Simulation summary

## ScRhSn [Pnma]
DFT (PBEsol) results
bulk modulus: 114 GPa

## Lu$_4$ScGa$_5$ [P4/mmm]
PET-OMat-S (machine-learned potential) results
bulk modulus: 65 GPa

## Cu$_3$MnSe$_2$S$_2$ [Cmm2]
PET-OMat-S (machine-learned potential) results
bulk modulus: 31 GPa

## YCrPt$_6$ [P4/mmm]
PET-OMat-S (machine-learned potential) results
bulk modulus: 176 GPa

## BaZnGe$_2$O$_6$ [R-3], on the lattice of SrZnGe2O6
r2SCAN meta-GGA results
bulk modulus: 150 GPa

## Nb$_2$Ni [P4/nmm]
SevenNet-l3i5 (machine-learned potential) results
bulk modulus: 222 GPa

## Pb$_3$Cu$_2$Zn$_2$P$_4$ [P-3m1]
PET-OMat-S (machine-learned potential) results
bulk modulus: 66 GPa

## HgPb$_3$S$_3$Se [Pmmm]
PET-MAD-S 1.6 (machine-learned potential) results
bulk modulus: 56 GPa

## Sc3Cu2Li [P4/mmm], on the lattice of Sc3Cu2Zn
DFT (PBEsol) results
bulk modulus: 75 GPa

## lutetium oxide fluoride (LuOF) [R-3m], on the lattice of DyOF
DFT (PBEsol) results
bulk modulus: 109 GPa

## LaNiGaSi [Cmcm]
DFT (PBEsol) results
bulk modulus: 103 GPa

## TaNbFe [Fmmm]
SevenNet-l3i5 (machine-learned potential) results
bulk modulus: 183 GPa

## FeCo2Ga [P4/mmm]
DFT (PBEsol) results
bulk modulus: 210 GPa

## Co$_4$Pd$_5$ [I4/mmm]
EAM (force field) results
bulk modulus: 195 GPa

## BaZnCd$_6$ [P4/mmm]
DFT (PBEsol) results
bulk modulus: 47 GPa

## scandium monoarsenide (ScAs) [P6$_3$/mmc], on the lattice of ScSb
DFT (PBEsol) results
bulk modulus: 36 GPa

## AgRuNi$_2$C [P4/mmm], on the lattice of MgRuNi2C
r2SCAN meta-GGA results
bulk modulus: 245 GPa

## Na$_2$LiCu$_3$C$_6$ [R32]
PET-OMat-S+D3(BJ) (machine-learned potential) results
bulk modulus: 40 GPa

## SnSe [P63/mmc]
rev-vdW-DF2 results
bulk modulus: 46 GPa
experimental value: SnSe (Pnma): bulk modulus = 31 GPa (isothermal)

## Ba$_2$ZrPbO$_6$ [C2/m]
SevenNet-0 (machine-learned potential) results
bulk modulus: 124 GPa

## BaCaPt [P4/nmm]
PET-MAD-S 1.6 (machine-learned potential) results
bulk modulus: 38 GPa

## SrZrTeO$_6$ [P312]
MACE-MPA-0 (machine-learned potential) results
bulk modulus: 84 GPa

## ScIrCoGe [F-43m]
PET-OMat-S (machine-learned potential) results
bulk modulus: 166 GPa

## Zr$_2$RuNiBi$_2$ [I-42d]
r2SCAN meta-GGA results
bulk modulus: 127 GPa

## Pd$_3$Cd [Pm-3m]
PET-MAD-S 1.6 (machine-learned potential) results
bulk modulus: 143 GPa

## LaYSbP [R3m]
HSE06 hybrid DFT results
bulk modulus: 70 GPa

## ScSe2 [C2/m]
DFT (PBEsol) results
bulk modulus: 46 GPa

## B2 PdAl [Pm-3m], on the lattice of PdGa
PET-OMAD-S (machine-learned potential) results
bulk modulus: 140 GPa

## TaNiCo$_2$ [P4/mmm]
PET-OMat-S (machine-learned potential) results
bulk modulus: 221 GPa

## HfVF6 [Fm-3m]
WC results
bulk modulus: 84 GPa

## Bi$_2$TaNbO$_8$ [P2/c]
SevenNet-l3i5+D3(BJ) (machine-learned potential) results
bulk modulus: 125 GPa

## AgCuFe$_2$O$_4$ [P-6m2]
SevenNet-l3i5 (machine-learned potential) results
bulk modulus: 134 GPa